Computed values

DFT-r2SCAN run on Si4CSn2Ge (P-4m2) finished: V/N = 20.7 Å^3/atom
HSE06+D3 run on Hf3 S5 Se1 (No. 8) finished: V/N = 23.3 Å^3/atom
DFT-HSE06 run on Al5 Ru1 Ta1 Ti1 (No. 123) finished: V/N = 15.3 Å^3/atom
SevenNet-0 (machine-learned potential) run on Li2 O3 Si1 (No. 36) finished: V/N = 10.2 Å^3/atom [observed: volume = 9.83 Å³/atom (298 K, diffraction)]
PET-OMat-S (machine-learned potential) run on Ru2 Si1 (No. 62) finished: V/N = 13.2 Å^3/atom
PET-MAD-S 1.6 (machine-learned potential) run on Na4MoN2S2 (P-1) finished: V/N = 20.3 Å^3/atom
PET-OMat-S (machine-learned potential) run on Cu3 Sb1 Sn1 (No. 11) finished: V/N = 17.5 Å^3/atom
LDA+U run on O4 Si1 Sn1 (No. 47) finished: V/N = 10.1 Å^3/atom
DFT-HSE06 run on Hf4TiVN4 (Cm) finished: V/N = 12.7 Å^3/atom
DFT-HSE06 run on Ba4 Bi3 Hg4 K4 Sb1 (No. 215) finished: V/N = 37.3 Å^3/atom
WC run on Ba1 O2 Zn1 (No. 63) finished: V/N = 15.3 Å^3/atom [observed: Ba1 O2 Zn1 (P3121): volume = 16.84 Å³/atom (diffraction)]
DFT-r2SCAN run on ZrTiAs (I4/mmm) finished: V/N = 17.7 Å^3/atom
vdW-DF2 run on post-perovskite MgGeO₃ (No. 63) finished: V/N = 9.9 Å^3/atom [observed: MgGeO3 (C2/c): volume = 10.88 Å³/atom (293 K, diffraction)]
DFT-HSE06 run on Lu1 O8 Sb2 Y1 (No. 5) finished: V/N = 12.2 Å^3/atom
DFT-HSE06 run on Cu2 Hf1 Se3 (No. 12) finished: V/N = 21.3 Å^3/atom
DFT-r2SCAN run on Al3 Rh1 Sc3 Sn2 (No. 189) finished: V/N = 19.4 Å^3/atom
r2SCAN+rVV10 run on TaW (Fd-3m) finished: V/N = 16.6 Å^3/atom
DFT-PBEsol run on Mo6 Nb1 Ta1 Ti1 (No. 42) finished: V/N = 15.8 Å^3/atom
PET-MAD-S 1.6 (machine-learned potential) run on orthorhombic InS (Pnnm) finished: V/N = 24.7 Å^3/atom [observed: volume = 23.29 Å³/atom (diffraction)]
SG4 run on Mg4 Pb1 Pd6 Sn1 (No. 12) finished: V/N = 16.5 Å^3/atom
DFT-r2SCAN run on Pd2 Sc1 Ti1 (No. 123) finished: V/N = 16.9 Å^3/atom
SevenNet-l3i5 (machine-learned potential) run on Hg2 S3 Se1 Zn2 (No. 6) finished: V/N = 24.2 Å^3/atom
r2SCAN+D3(BJ) run on Al1 Ga1 S1 Se1 (No. 164) finished: V/N = 23.2 Å^3/atom
r2SCAN+SOC run on Ge6 Nb1 V1 Zr1 (No. 3) finished: V/N = 16.2 Å^3/atom